Formula, Space group, Method, Mean atomic volume [A^3/atom], experiment
H2SO4, P21/c, r2SCAN+rVV10, 9.8, H2SO4 (C2/c): volume 11.15 Å³/atom (diffraction)
KEuBeF6, P21/m, r²SCAN, 13.6, -
FrY2F7, Cmmm, r²SCAN, 18.0, -
KSn(C2O4)F, P21/c, r2SCAN+rVV10, 14.3, "volume 15.36 Å³/atom (273 K, diffraction)"
Y2PdSn4, Amm2, r²SCAN, 25.0, -
Mg2IrAg, P4/mmm, r²SCAN, 16.0, -
LiYHf2N4, Cmcm, r²SCAN, 11.6, -
YHfSbO6, P-31c, r²SCAN, 13.2, -
Ni9InGa2, P4/mmm, r²SCAN, 11.6, -
Cs4GeO4, P-1, r²SCAN, 24.8, -
La2PdPt2, Immm, r²SCAN, 23.1, -
Na3CoF6, P21/c, r2SCAN+U, 12.2, -
CuN4S4Cl2, Pnma, r2SCAN+rVV10, 18.1, volume 18.84 Å³/atom (diffraction)
SrI2·6H2O, P321, r2SCAN+rVV10, 12.6, -
NiIBr, P63mc, r2SCAN+U+rVV10, 26.7, -
Mn3CoIr12, P4/mmm, r²SCAN, 13.8, -
HfCuAuAl, F-43m, r²SCAN, 16.3, -
CsUI6, R-3, r2SCAN+U, 48.0, -
KSrCuBr5, C2/c, r2SCAN+U+rVV10, 34.8, -
La6As3Se2S, C2/m, r2SCAN+rVV10, 28.3, -
Bi2RuO5, P21/c, r²SCAN, 14.7, -
WMoTe2Se2, P-3m1, r2SCAN+rVV10, 23.0, -
YPd4Si2, P42/mnm, r²SCAN, 16.2, -
Ca8N4Se, F-43m, r²SCAN, 23.0, -